First-principles data

| formula | symmetry | case | experimental value | theory | remark | result |
|---|---|---|---|---|---|---|
| ThHfN2 | R-3m | (10-14) surface | - | r2SCAN | - | r2SCAN E$_{ads}$(CH$_4$, molecular) -0.14 eV; final-state energy for CH$_4$ dissociation onto adjacent sites (r2SCAN) 0.16 eV |
| sodium palladium hydride (NaPdH) | P4/mmm | - | - | r2SCAN | - | enthalpy of formation -0.23 eV per atom |
| lead vanadium oxide (PbV$_2$O$_6$) | C2/m | - | PbV2O6 (Pnma): formation enthalpy -1842 kJ/mol (room-temperature solution calorimetry) | r²SCAN+rVV10 | - | enthalpy of formation -2.33 eV per atom |
| intermetallic LaTa$_7$W$_2$ | P4/nmm | - | - | r2SCAN | - | calculated band gap 0.00 eV |
| Y$_2$CI$_2$ | R$\bar{3}$m | - | - | optB86b-vdW | - | magnetic moment per atom 0.00 μB/atom |
| cesium titanium oxide (Cs$_2$TiO$_3$) | Cmcm | - | - | r²SCAN+rVV10 | - | enthalpy of formation -2.65 eV per atom |
| ThRuSi | P4/nmm | - | - | PBE | - | ρ$_{calc}$ 9.73 g/cm3; cohesive energy (E$_{coh}$) 6.67 eV per atom; density of states at the Fermi energy 0.69 per eV per atom |
| strontium rhodium tantalum oxide (Sr$_2$RhTaO$_6$) | C2/m | - | - | r2SCAN | - | volume 12.5 A^3/atom |
| zinc chromium oxide (ZnCrO$_4$) | Cmcm | - | - | r²SCAN+rVV10 | - | magnetic moment per atom 0.00 μB/atom |
| (111)-oriented silicon with a mixed monolayer (⅓ F, ⅔ OCH$_3$) under an applied strain of +1% | - | - | - | PBEsol | counted from the hydrogen-terminated face | Δ(surface stress) -0.473 N/m |
| Pr$_4$O$_4$Se$_3$ | Amm2 | - | - | HSE06 | - | enthalpy of formation -2.87 eV per atom |
| osbornite (TiN) | - | (100) surface plane | - | PBE | - | PBE barrier to dissociative adsorption of gas-phase H$_2$ 0.83 eV; E$_{TS}$ (H$_2$ dissociation, PBE) 0.83 eV; E$_{ads}$(dissociated H$_2$, adjacent fragments, PBE) 0.79 eV |
| RbGeBr$_3$ | Cc | hydrogen at an interstitial site (H$_{i}$) | - | r²SCAN+rVV10, against HSE06's band edges | - | donor level below the CBM 1.79 eV; interstitial hydrogen acceptor energy E$_A$ − E$_V$ 0.22 eV; ionization energy of the deepest defect level, measured from the nearer band edge 0.22 eV |
| BaAg2As2 | I4/mmm | - | - | PBE | - | calculated band gap 0.00 eV |
| ordered BSe$_{0.5}$S$_{0.5}$ | P3m1 | - | - | optB88-vdW | - | ρ$_{calc}$ 3.61 g/cm3 |
| UTaO$_5$F | P2$_1$/m | - | - | r²SCAN+rVV10 | - | volume 15.1 A^3/atom |